First-principles data

## SnSiGe<sub>2</sub> (space group P3m1), +1.5% biaxial strain in (0001), no Poisson relaxation
GFN1-xTB (tight binding) results
strain energy per atom: 4.455 meV per atom
mean in-plane stress (negative in compression): 1.868 GPa

## MoO<sub>3</sub> (space group Cmcm)
rev-vdW-DF2 results
remark: doubtful
length of lattice vector b: 14.42 Å

## WS2 (space group P-3m1)
GFN1-xTB (tight binding) results
average DOS within approximately ±0.2 eV of the Fermi level: 0.378 states/eV per atom
average v<sub>F</sub>: 4.400 10⁵ m/s
energy difference ΔE with respect to the trigonal prismatic 2H phase: 262.2 meV per atom

## Ni<sub>3</sub>Co<sub>3</sub>Mo<sub>2</sub> (space group Pmmm), at the lattice parameters of Fe<sub>2</sub>Co<sub>3</sub>Ni<sub>3</sub>
PW91 results
computed band-gap energy: 0.00 eV

## NbLi<sub>4</sub>KO<sub>5</sub> (space group P-1), +3% (001) biaxial strain
PBEsol results
maximum first-shell bond length around lithium: 2.186 Å
ε<sub>⊥</sub> (normal to the (001) plane): -1.577 %

## In2GaAlS6 (space group P-6m2)
PBE+D3 results
m<sub>h</sub>* (harmonic average over directions): 0.892 m₀

## rutile-type CaBr<sub>2</sub>, P = 1 GPa
PBE results
m<sub>h</sub>* (harmonic average over directions): 1.671 m₀

## Hf2ZrGeO8 (space group R3m)
r2SCAN+D3(BJ) results
remark: doubtful
m<sub>e</sub>*: 1.64 m₀

## CuAl<sub>2</sub> (space group Immm)
PET-OMAD-S (machine-learned potential) results
average volume per atom: 14.2 Å³/atom
experimental value: CuAl2 (I4/mcm): volume 14.96 Å³/atom (diffraction)

## LiBaTeF (space group P4/nmm)
LDA results
lowest zone-center optical phonon frequency (negative if imaginary): 73.27 cm-1
one-third of the trace of the high-frequency dielectric tensor: 4.943
directionally averaged long-wavelength refractive index: 2.223
extraordinary minus ordinary refractive index: -0.158

## Co<sub>2</sub>RhW (space group P4/mmm)
PET-OMat-S (machine-learned potential) results
average volume per atom: 12.6 Å³/atom

## HgMgI<sub>4</sub> (space group P-4m2)
PBE+D3(BJ) results
formation energy per atom: -0.95 eV atom⁻¹

## 27R-SiC (space group R3m)
SevenNet-l3i5 (machine-learned potential) results
formation energy per atom: -0.27 eV atom⁻¹
experimental value: SiC (phase not stated): formation enthalpy -65.3 kJ/mol (298 K)

## ZrTiO4 (space group P-421m)
PBE results
remark: without LO-TO splitting
ω<sub>max</sub>(Γ): 760 cm-1
experimental value: ZrTiO4 (alloy, Pbcn): highest zone-centre phonon 799 cm⁻¹ (Raman spectroscopy)

## AlGaN<sub>2</sub> (space group P3m1), -1.6% (11-20) biaxial strain
PBE0@PBE results
computed band-gap energy: 4.70 eV

## Ti<sub>2</sub>SrBaO<sub>6</sub> (space group Pm), +1.6% (100) biaxial strain
rVV10 results
computed lowest direct band-gap energy E<sub>dir</sub>: 2.281 eV
experimental value: Ti2SrBaO6 (alloy, Pm-3m): smallest direct gap 3.96 eV (film, optical transmittance)

## CuAu-ordered GaInP<sub>2</sub> (space group P-4m2)
LDA results
average volume per atom: 22.2 Å³/atom

## Zn<sub>3</sub>Be<sub>3</sub>S<sub>4</sub>Se<sub>2</sub> (space group Cm), +0.5% [001] uniaxial strain
PET-OMAD-S (machine-learned potential) results
average volume per atom: 17.6 Å³/atom

## Ba2PbSn3O9 (space group P4/mmm)
PBE results
D<sub>calc</sub>: 7.579 g/cm³
a: 4.156 Å

## rock-salt PbSe
r²SCAN results
Hill-averaged Poisson ratio: 0.260
polycrystalline longitudinal sound velocity: 3.364 km s⁻¹
v<sub>t</sub> (polycrystal): 1.915 km s⁻¹
θ<sub>D</sub>^el: 205.2 K
experimental value: Poisson's ratio 0.29 (rock salt, ultrasonic sound velocity), longitudinal speed of sound 3220 m/s (NaCl type), transverse speed of sound 1750 m/s (300 K, ultrasonic pulse-echo), Debye temperature 138 K (cubic, single crystal)

## BiSc (space group Fm-3m), at the lattice parameters of ScSb
PET-OMAD-S (machine-learned potential) results
polycrystalline longitudinal sound velocity: 3.974 km s⁻¹
v<sub>t</sub> (polycrystal): 2.160 km s⁻¹
θ<sub>D</sub>^el: 247.3 K

## Sn<sub>4</sub>Cu<sub>3</sub>Au<sub>4</sub>Pd (space group C2/m), -1.2% [001] uniaxial strain
SevenNet-0 (machine-learned potential) results
average volume per atom: 19.1 Å³/atom

## Nb<sub>3</sub>Na<sub>2</sub>S<sub>6</sub>Te (space group P-62m)
PBEsol results
formation energy per atom: -1.17 eV atom⁻¹

## ScGaO<sub>3</sub> (space group R3c)
AM05 results
m<sub>h</sub>* (harmonic average over directions): 1.886 m₀